First-principles data

Compound  System  Theory  Remark  Highest zone-center phonon [cm⁻¹]  expt.
GaAs  +0.75% shear deformation between [110] and [001]  DFT-r2SCAN  without LO-TO splitting  267  unstrained GaAs (F-43m): highest zone-centre phonon = 268.2 cm⁻¹ (far-infrared ellipsometry)